Simulation summary

optPBE-vdW gives TaWMo2P4 (space group #38) a density of states within about 0.2 eV of the Fermi level of 0.379 states/eV per atom. PET-MAD-S 1.6 (machine-learned potential) gives Fr3TeSe (space group P-6) (remark: doubtful) a bulk modulus of 16 GPa. DFT-HSE06 gives ZnIn3AsTe4 (space group #1) a theoretical smallest direct gap of 1.450 eV, a hole mass (harmonic mean over directions) of 0.222 m_e, a shear modulus (Hill average) of 18.34 GPa, a Young's modulus (Hill average) of 45.52 GPa, a Poisson's ratio (Hill average) of 0.241 and a longitudinal speed of sound in a polycrystal of 3.111 km/s. DFT-HSE06 predicts that NbRuIrCo (space group #47) has a bulk modulus of 305 GPa. DFT-PBEsol gives Mo2RhNi (space group #123) a volume of 13.5 Å³ per atom. DFT-r2SCAN predicts that In3Ga4SbAs6 (space group #8) has an energy of formation of -0.37 eV per atom. HISS gives HfRuCuSi2 (space group #119) ((001) biaxial strain, ε = +2.25%) a theoretical band gap of 0.00 eV. HSE06+D3(BJ) gives AcF2I (space group #164) (-2.4% [1-100] uniaxial strain, lateral dimensions fixed) a theoretical smallest direct gap of 5.212 eV, an energy relative to the unstrained cell of 5.078 meV/atom and a uniaxial stress, positive in tension of -3.004 GPa. DFT-r2SCAN predicts that ordered Ba0.5Sr0.5Mg2Ag3 (space group #191) ((10-10) biaxial strain, ε = +1.5%) (remark: doubtful) has an energy relative to the unstrained cell of 3.004 meV/atom. rVV10 predicts that Ti3NbC2N2 (space group Pmm2) has a volume of 10.8 Å³ per atom. DFT-PBEsol gives KLaCs2I6 (space group #146) a shear modulus (Hill average) of 2.48 GPa, a Young's modulus (Hill average) of 6.78 GPa, an elastic constant C11 of 16.32 GPa, an elastic constant C12 of 11.14 GPa and an elastic constant C13 of 7.45 GPa. DD-RSH-CAM predicts that RbKAgAs (space group #11) has a theoretical band gap of 1.99 eV. DFT-HSE06 gives Lu3CuAg2O6 (space group C2/m) a volume of 15.5 Å³ per atom. HSE12 gives Y6InBiC2 (space group Fm-3m) a volume of 23.5 Å³ per atom. rVV10 gives Bi2Te3-type diindium tritelluride (space group #166) (-2.4% [0001] uniaxial strain) a volume of 31.9 Å³ per atom. Measurements on unstrained In2Te3 (F-43m) find a volume of 35.18 Å³/atom (diffraction). DFT-PBEsol gives Ca2La4Pd5Pt (space group I4/mmm) a density of states within about 0.4 eV of the Fermi level of 0.606 states/eV per atom, a shear modulus (Hill average) of 22.31 GPa, a Young's modulus (Hill average) of 60.37 GPa, a highest zone-centre vibration of the computed cell of 195.2 cm⁻¹, an energy of mixing from CaLa2Pd3 and CaLa2Pt3 in the P4/mmm structure of -6.197 meV/atom and a Poisson's ratio (Hill average) of 0.353. DFT-HSE06 gives SrSi4O9 (space group P-6c2) a theoretical band gap of 6.30 eV. DFT-HSE06 gives ZrCuAl2 (space group P4/mmm) (remark: without LO-TO splitting) a top optical phonon of 345 cm⁻¹. DFT-r2SCAN gives ordered In0.5Ga0.25Al0.25Sb0.5P0.5 (space group #1) a lattice constant a of 6.028 Å, a lattice constant b of 6.030 Å, a lattice constant c of 7.267 Å, a density of 4.853 g/cm³ and a mean distance to the nearest neighbour of 2.500 Å. HISS gives Ti3MoGa2 (space group #123) a theoretical band gap of 0.00 eV. PET-OMat-S (machine-learned potential) gives TiSi5C6 (space group #156) an energy of formation of -0.20 eV per atom. MACE-MPA-0 (machine-learned potential) gives TiMoVCrC2 (space group #99) an elastic constant C44 of 128.8 GPa, a Poisson's ratio (Hill average) of 0.264, a longitudinal speed of sound in a polycrystal of 8.258 km/s, a transverse speed of sound in a polycrystal of 4.676 km/s and an elastic Debye temperature of 692.4 K. DFT-PBEsol predicts that CsKSn2O3 (space group C2) has a lowest optical phonon at the zone centre (negative if imaginary) of 52.73 cm⁻¹, a mean electronic relative permittivity of 4.859 and a long-wavelength refractive index (mean over directions) of 2.204. PET-OMat-S (machine-learned potential) gives WRuCoPt (space group Pmmm) a volume of 13.9 Å³ per atom. DFT-HSE06 predicts that ordered In0.2Al0.8P0.6As0.4 (space group #44) has a longest distance from Al to its first shell of neighbours of 2.463 Å. DFT (LDA) predicts that L12 tantalum trialuminide has a density of states within about 0.2 eV of the Fermi level of 0.526 states/eV per atom and a mean Fermi velocity of 5.806 10⁵ m/s. PET-OMat-S (machine-learned potential) gives Ni2CuGa (space group #123) a bulk modulus of 166 GPa. DFT-r2SCAN predicts that Ti2NbAu (space group #225) has a volume of 16.5 Å³ per atom. DFT-r2SCAN predicts that NbMo2Al9 (space group #69) (remark: without LO-TO splitting) has a top optical phonon of 408 cm⁻¹. DFT (LDA) gives α′-Ag3In (space group #221) (applied [110]–[001] shear of +5.4%) (remark: without LO-TO splitting) a top optical phonon of 173 cm⁻¹. DFT-r2SCAN predicts that silver indium ditelluride (AgInTe2) (space group #121) ((110) biaxial strain, ε = +1%) has a theoretical band gap of 1.30 eV. In the lab, unstrained AgInTe2 (I-42d) shows a band gap of 1.03 eV. evGW0@PBEsol predicts that Ga2O3 (space group Pbcn) (-1% uniaxial strain along [001]) has a theoretical smallest direct gap of 4.731 eV. As measured, unstrained Ga2O3 (β, C2/m) has a smallest direct gap of 4.9 eV (ARPES).